Simulation summary

| crystal | symmetry | system | method | result | expt. |
|---|---|---|---|---|---|
| trigonal CoNiCu | P3m1, no. 156 | -2% uniaxial deformation along [1-100] | EAM (force field) | volume 11.2 Å³/atom | - |
| trigonal CdHgZnS$_{3}$ | P3m1, no. 156 | (0001) in-plane biaxial strain of -2.4% | GW (G0W0@PBE) | calculated band gap 0.99 eV | - |
| rhombohedral NaBrF$_{2}$ | R-3m, no. 166 | with the lattice vectors of NaIF$_{2}$ | GW (G0W0@PBE) | calculated band gap 6.78 eV | - |
| trigonal Al$_{3}$AsSb$_{2}$ | P3m1, no. 156 | (10-10) in-plane biaxial strain of -1% | GGA-PBE | hole mass (harmonic mean over directions) 0.193 m_e | - |
| rhombohedral LaGaAl$_{2}$O$_{6}$ | R3, no. 146 | - | GGA-PBE | calculated smallest direct gap 3.821 eV | - |
| monoclinic Si$_{2}$CGe | Cm, no. 8 | (001) in-plane biaxial strain of -1.5% | GFN1-xTB (tight binding) | density of states within about 0.2 eV of the Fermi level 0.334 states/eV per atom; energy relative to the unstrained cell 2.762 meV/atom; mean in-plane stress, positive in tension -1.740 GPa | - |
| tetragonal HoIr$_{2}$Sn$_{2}$ | I4/mmm, no. 139 | - | MACE-MPA-0 (machine-learned potential) | bulk modulus 133 GPa | - |
| trigonal HfSi$_{3}$C$_{4}$ | P3m1, no. 156 | at a pressure of 3 GPa | GGA-PBEsol | mean electron mass 0.42 m_e | - |
| orthorhombic ZnGeN$_{2}$ | Pna2$_{1}$, no. 33 | (001) in-plane biaxial strain of +0.5% | PET-MAD-S 1.6 (machine-learned potential) | energy relative to the unstrained cell 0.709 meV/atom; mean in-plane stress, positive in tension 1.984 GPa | - |
| h-ScN | - | -2% uniaxial deformation along [0001] | GGA-PBEsol | volume 13.0 Å³/atom | unstrained ScN (Fm-3m): volume 10.94 Å³/atom (diffraction) |
| rhombohedral InF$_{3}$ | R-3c, no. 167 | - | LDA | calculated smallest direct gap 4.041 eV | band gap 8.2 eV |
| In2Ga3AlN6 | Cm | +0.75% biaxial strain in the (100) plane | MACE-MPA-0 (machine-learned potential) | energy relative to the unstrained cell 1.440 meV/atom; mean in-plane stress, positive in tension 2.350 GPa | - |